Calculated properties

| compound | space group | system | theory | result | expt. |
|---|---|---|---|---|---|
| D023 Al3Zr | - | +1% biaxial strain parallel to (001) | r²SCAN | cell volume per atom 17.5 Å³ per atom | unstrained Al3Zr (I4/mmm): volume = 17.28 Å³/atom (diffraction) |
| Li2ZrTeO6 | R3 | -0.8% biaxial strain in the (0001) plane | GGA-PBE | lowest ω_opt(Γ) (< 0 if imaginary) 164.0 cm⁻¹; mean electronic dielectric constant ε_∞ 4.355; isotropically averaged refractive index n(λ → ∞) 2.087 | - |
| ordered GaSe0.75S0.25 | P3m1, No. 156 | +2.4% shear deformation between [11-20] and [0001] | HSE06@PBE | calculated band gap E_g 1.74 eV | - |
| AlAuS2 | R3m, No. 160 | - | PET-OMat-S (machine-learned potential) | stiffness matrix element C44 2.86 GPa; ν_H 0.398 | - |